We ran vdW-DF-cx on GaCr3O (Pm-3m, no. 221) (under 15 GPa) and found that its lowest optical phonon at the zone centre (negative if imaginary) is 67.61 cm⁻¹.
When h-Al2Ti (-1% strain applied along the [010] axis) is calculated with GGA-PBE, the volume is 15.9 Å³ per atom. Measurements on unstrained Al2Ti (Cmmm) find a volume of 16.09 Å³/atom (diffraction).